Simulation summary

When trigonal ordered CdSe0.5Te0.5 (space group P3m1, trigonal) (+1.5% biaxial strain in the (0001) plane) is calculated with PET-MAD-S 1.6 (machine-learned potential), the mean atomic volume is 32.6 Å³ per atom. As measured, KBr (Fm-3m) has a shear modulus of 7.85 GPa, a Young's modulus of 27 GPa, a C11 of 35 GPa (single crystal, 298 K, adiabatic), a C12 of 5.8 GPa (adiabatic), a C44 of 5.05 GPa (adiabatic) and a Poisson's ratio of 0.283 (NaCl structure, polycrystal, 298 K, Voigt-Reuss-Hill average of single-crystal constants, from single-crystal elastic constants). We ran SevenNet-0 (machine-learned potential) on B1 KBr and found that its Voigt–Reuss–Hill shear modulus is 6.26 GPa, its Hill Young's modulus EH is 14.38 GPa, its elastic stiffness coefficient c11 is 20.14 GPa, its elastic stiffness coefficient c12 is 0.15 GPa, its elastic stiffness coefficient c44 is 4.54 GPa and its Hill-averaged Poisson ratio is 0.148. We ran DFT-r2SCAN on orthorhombic Sc2InN3 (space group Immm, orthorhombic) (-3.6% uniaxial strain along [100]) and found that its lowest q = 0 optical phonon frequency ν_opt (minus sign if imaginary) is 151.3 cm⁻¹, its average high-frequency dielectric constant is 8.333 and its isotropically averaged refractive index n(λ → ∞) is 2.887. When hexagonal ordered Mo0.5W0.5S2 (space group P-6m2, hexagonal) (+1.6% biaxial strain in the (0001) plane) is calculated with rev-vdW-DF2, the mean atomic volume is 18.4 Å³ per atom. In experiments on unstrained SiO2 (high tridymite, P63/mmc), the density is 2.2 g/cm³ (high-temperature form). In experiments on unstrained SiO2 (high-tridymite, P63/mmc), a = 5.04, c = 8.24 Å. We ran DFT-PBEsol on beta-tridymite SiO2 (space group P63/mmc, hexagonal) (-0.8% uniaxial strain along [0001]) and found that its lattice parameter along the a axis is 5.271 Å, its lattice constant c is 8.514 Å, its calculated density is 1.948 g/cm3, its ⟨dNN⟩ is 1.607 Å, its shortest O–X distance (X in the first shell) is 1.604 Å and its longest O bond length in the first coordination shell is 1.609 Å. Experiment gives SiC (F-43m) a band gap of 2.3 eV (3C, indirect). When zincblende SiC is calculated with HSE06@PBE, the computed energy gap is 2.26 eV. Experimentally, unstrained ZnS (sphalerite, F-43m) has a static permittivity of 8.3 (at 10^12 Hz). When 8H-ZnS (+4.5% uniaxial strain along [0001]) is calculated with DFT-PBE, the total (electronic + ionic) dielectric constant is 9.9. Measurements on SrBr2 (P4/n) find a volume of 32.08 Å³/atom (diffraction). When β-SrBr2 is calculated with SevenNet-0 (machine-learned potential), the mean atomic volume is 34.7 Å³ per atom. We ran DFT-PBEsol on cubic LaAs (space group Fm-3m, cubic) (on the lattice of LaP) and found that its ⟨dNN⟩ is 2.987 Å and its mean As-site bond distance (CN = 6) is 2.987 Å. In experiments on unstrained ScPb2NbO6 (alloy, Pm-3m), the band gap is 3.2 eV (optical absorption edge). We ran B3LYP on ScPb2NbO6 (space group Pmm2) (-4.5% biaxial strain in the (010) plane, other dimensions held) and found that its computed energy gap is 3.83 eV. Experiment gives InPS4 (I-4) at ambient pressure a band gap of 3.44 eV. We ran HSE06@PBE on InPS4 (space group I-4) (at 3 GPa) and found that its computed energy gap is 3.25 eV. When monoclinic ordered Hf0.75Zr0.25O2 (space group C2/c, monoclinic) is calculated with DFT-PBEsol, the electron band mass is 0.87 m_0. We ran DFT-PBEsol on InCuO (space group Aem2) and found that its mean atomic volume is 16.5 Å³ per atom. We ran PBE+D3(BJ) on hexagonal SnReS4 (space group P-6m2, hexagonal) (-1.5% uniaxial strain along [1-100]) and found that its mean atomic volume is 19.5 Å³ per atom. In experiments on WP (Pnma), the volume is 14.39 Å³/atom (diffraction). When cubic WP (space group Fm-3m, cubic) is calculated with DFT-r2SCAN, the mean atomic volume is 15.1 Å³ per atom. We ran TPSS on hexagonal HfMoS4 (space group P-6m2, hexagonal) (remark: doubtful) and found that its average DOS within approximately ±0.2 eV of the Fermi level is 0.140 states/eV per atom.